Li4CoZnIn2 in R3m, +0.8% biaxial strain in the (10-10) plane
functional: DFT-PBEsol
unit-cell parameter c: 21.92 Å
density ρ: 5.155 g cm⁻³
avg. NN distance r_NN: 2.651 Å
shortest In nearest-neighbour distance: 2.607 Å
longest In bond length in the first coordination shell: 3.232 Å
out-of-plane strain ε_⊥ for the (10-10) orientation: -0.469 %

TaMo₂N₃ in P-3m1, +1.5% (10-10) biaxial strain
functional: DFT-PBEsol
unit-cell parameter c: 17.35 Å
density ρ: 11.21 g cm⁻³
avg. NN distance r_NN: 2.184 Å
shortest Ta nearest-neighbour distance: 2.204 Å
longest Ta bond length in the first coordination shell: 2.215 Å
out-of-plane strain ε_⊥ for the (10-10) orientation: -1.153 %

Li₂ZnOSe in P4/mmm, uniaxial strain ε = -1.2% along [100]
functional: DFT-PBE
unit-cell parameter c: 4.096 Å
density ρ: 4.515 g cm⁻³
avg. NN distance r_NN: 2.153 Å
shortest Li nearest-neighbour distance: 1.964 Å
longest Li bond length in the first coordination shell: 1.992 Å
average lateral strain: 0.285 %

Hf₃Al₃C₅ in P6₃/mmc, +1% (10-10) biaxial strain
functional: DFT-r2SCAN
unit-cell parameter c: 27.62 Å
density ρ: 8.505 g cm⁻³
avg. NN distance r_NN: 2.128 Å
shortest C nearest-neighbour distance: 1.917 Å
longest C bond length in the first coordination shell: 2.363 Å
out-of-plane strain ε_⊥ for the (10-10) orientation: -0.460 %

NaNbS₂ in P6₃/mmc, +3% (10-10) biaxial strain
functional: DFT-PBE
unit-cell parameter c: 14.69 Å
density ρ: 3.959 g cm⁻³
avg. NN distance r_NN: 2.603 Å
shortest S nearest-neighbour distance: 2.506 Å
longest S bond length in the first coordination shell: 2.540 Å
out-of-plane strain ε_⊥ for the (10-10) orientation: -1.435 %
experiment: unstrained NaNbS2 (P63/mmc): a = 3.366, c = 14.52 Å (diffraction)

β-silicon nitride in P6₃/m, +2% (10-10) biaxial strain
functional: DFT-PBEsol
unit-cell parameter c: 2.969 Å
density ρ: 3.099 g cm⁻³
avg. NN distance r_NN: 1.745 Å
shortest N nearest-neighbour distance: 1.737 Å
longest N bond length in the first coordination shell: 1.765 Å
out-of-plane strain ε_⊥ for the (10-10) orientation: -1.488 %
experiment: unstrained Si3N4 (β, P63/m): a = 7.59, c = 2.9 Å, density 3.194 g/cm³ (theoretical density from lattice constants)

ferroelectric lithium tantalate, uniaxial strain ε = +0.5% along [11-20]
functional: DFT-PBEsol
unit-cell parameter c: 13.76 Å
density ρ: 7.420 g cm⁻³
avg. NN distance r_NN: 1.946 Å
shortest O nearest-neighbour distance: 1.922 Å
longest O bond length in the first coordination shell: 2.294 Å
average lateral strain: -0.097 %
experiment: unstrained LiTaO3 (rhombohedral perovskite, R3c): a = 5.153, c = 13.78 Å; unstrained LiTaO3 (trigonal (3m), R3c): density 7.46 g/cm³ (single crystal)

glaserite-type K₃NaCr₂O₈, -2% (10-10) biaxial strain
functional: DFT-PBEsol
unit-cell parameter c: 7.335 Å
density ρ: 2.887 g cm⁻³
avg. NN distance r_NN: 1.900 Å
shortest Cr nearest-neighbour distance: 1.624 Å
longest Cr bond length in the first coordination shell: 1.655 Å
out-of-plane strain ε_⊥ for the (10-10) orientation: 1.457 %
experiment: unstrained K3NaCr2O8 (hexagonal, P-3m1): density 2.767 g/cm³; unstrained K3NaCr2O8 (P-3m1): a = 5.857, c = 7.521 Å (X-ray diffraction)

Ba₂GaTaO₆ in P4/mmm, -1.2% (100) biaxial strain
functional: DFT-PBEsol
unit-cell parameter c: 8.054 Å
density ρ: 8.009 g cm⁻³
avg. NN distance r_NN: 2.121 Å
shortest Ga nearest-neighbour distance: 1.980 Å
out-of-plane strain ε_⊥ for the (100) orientation: 0.763 %

PbO in Pmn21
functional: rev-vdW-DF2
remark: doubtful
unit-cell parameter c: 3.570 Å
longest O bond length in the first coordination shell: 2.413 Å

lithium hexafluoroarsenate in R-3, -1.6% (0001) biaxial strain
functional: DFT-r2SCAN
unit-cell parameter c: 13.15 Å
avg. NN distance r_NN: 1.775 Å
shortest As nearest-neighbour distance: 1.743 Å
longest As bond length in the first coordination shell: 1.743 Å
out-of-plane strain ε_⊥ for the (0001) orientation: 0.844 %
experiment: unstrained LiAsF6 (R-3): a = 5.016, c = 13.028 Å (powder XRD)

lanthanum yttrium oxide in P3m1, +3% (10-10) biaxial strain
functional: DFT-r2SCAN
unit-cell parameter c: 6.171 Å
density ρ: 5.959 g cm⁻³
avg. NN distance r_NN: 2.309 Å
shortest Y nearest-neighbour distance: 2.236 Å
longest Y bond length in the first coordination shell: 2.256 Å
out-of-plane strain ε_⊥ for the (10-10) orientation: -3.273 %

Nb₄VN₅ in I4/mmm, +1% (100) biaxial strain
functional: DFT-PBEsol
unit-cell parameter c: 22.00 Å
density ρ: 7.960 g cm⁻³
avg. NN distance r_NN: 2.131 Å
shortest Nb nearest-neighbour distance: 2.167 Å
longest Nb bond length in the first coordination shell: 2.307 Å
out-of-plane strain ε_⊥ for the (100) orientation: -0.958 %

tetragonal PbTiO3 in P4mm, +4.5% uniaxial strain along [110]
functional: DFT-PBEsol
remark: doubtful
unit-cell parameter c: 4.010 Å
density ρ: 7.997 g cm⁻³
average lateral strain: -2.158 %
experiment: unstrained PbTiO3 (P4mm): density 7.9 g/cm³ (single crystal); unstrained PbTiO3 (tetragonal perovskite, P4mm): a = 3.902, c = 4.143 Å

ThCr2Si2-type BaRh₂As₂ in I4/mmm, uniaxial strain ε = +1% along [100]
functional: DFT-r2SCAN
unit-cell parameter c: 12.98 Å
density ρ: 7.621 g cm⁻³
avg. NN distance r_NN: 2.642 Å
shortest As nearest-neighbour distance: 2.443 Å
longest As bond length in the first coordination shell: 2.456 Å
average lateral strain: -0.318 %
experiment: unstrained BaRh2As2 (tetragonal ThCr2Si2 type, I4/mmm): a = 4.053, c = 12.77 Å (single crystal X-ray diffraction)

HfTaC₂ in P-4m2, +1% (100) biaxial strain
functional: DFT-PBEsol
unit-cell parameter c: 4.964 Å
density ρ: 10.79 g cm⁻³
avg. NN distance r_NN: 2.101 Å
shortest Ta nearest-neighbour distance: 2.077 Å
longest Ta bond length in the first coordination shell: 2.086 Å
out-of-plane strain ε_⊥ for the (100) orientation: -0.910 %
experiment: unstrained Ta0.5Hf0.5C (alloy, rock salt, Fm-3m): density 13.6 g/cm³ (X-ray diffraction)

LiSbS₂ in R-3m, uniaxial strain ε = +1% along [11-20]
functional: DFT-PBEsol
unit-cell parameter c: 18.47 Å
density ρ: 4.028 g cm⁻³
avg. NN distance r_NN: 2.682 Å
shortest Sb nearest-neighbour distance: 2.735 Å
longest Sb bond length in the first coordination shell: 2.741 Å
average lateral strain: -0.263 %

Li2CuGaAs2 in R3m, at 10 GPa
functional: DFT-PBEsol
remark: doubtful
unit-cell parameter c: 19.43 Å

Si₂C₃ in R3m, pressurized to 1.5 GPa
functional: r2SCAN+rVV10
remark: doubtful: the cell's symmetry or starting geometry may have kept it from a lower structure
unit-cell parameter c: 43.43 Å
density ρ: 3.188 g cm⁻³
relative volume variation: -3.240 %

Sn₃Se₂Te in I4/mmm, +1% (100) biaxial strain
functional: DFT-PBEsol
unit-cell parameter c: 18.37 Å
density ρ: 6.288 g cm⁻³
avg. NN distance r_NN: 2.994 Å
shortest Se nearest-neighbour distance: 2.972 Å
longest Se bond length in the first coordination shell: 3.042 Å
out-of-plane strain ε_⊥ for the (100) orientation: -0.916 %

Cd₃Zn₃STe₅ in P3m1
functional: DFT-r2SCAN
remark: doubtful
unit-cell parameter c: 21.73 Å

NaMo₃Se₃ in P6₃/m, -0.5% (11-20) biaxial strain
functional: DFT-PBE
unit-cell parameter c: 4.487 Å
density ρ: 6.005 g cm⁻³
avg. NN distance r_NN: 2.725 Å
shortest Na nearest-neighbour distance: 3.262 Å
longest Na bond length in the first coordination shell: 3.669 Å
out-of-plane strain ε_⊥ for the (11-20) orientation: 0.485 %
experiment: unstrained NaMo3Se3 (Tl2Mo6Se6 type, P63/m): a = 8.655, c = 4.485 Å (single crystal, X-ray diffraction)

rutile TiO2 in P42/mnm, +1.5% biaxial strain in the (100) plane
functional: DFT-PBE
unit-cell parameter c: 3.008 Å
density ρ: 4.103 g cm⁻³
avg. NN distance r_NN: 1.972 Å
shortest O nearest-neighbour distance: 1.972 Å
longest O bond length in the first coordination shell: 2.005 Å
out-of-plane strain ε_⊥ for the (100) orientation: -1.814 %
experiment: unstrained TiO2 (rutile, P42/mnm): a = 4.594, c = 2.962 Å, density 4.17 g/cm³ (given as specific gravity)

VMoZn₆ in P4/mmm, +2.4% (100) biaxial strain
functional: DFT-PBEsol
unit-cell parameter c: 7.753 Å
density ρ: 8.116 g cm⁻³
avg. NN distance r_NN: 2.655 Å
shortest V nearest-neighbour distance: 2.649 Å
longest V bond length in the first coordination shell: 2.715 Å
out-of-plane strain ε_⊥ for the (100) orientation: -2.264 %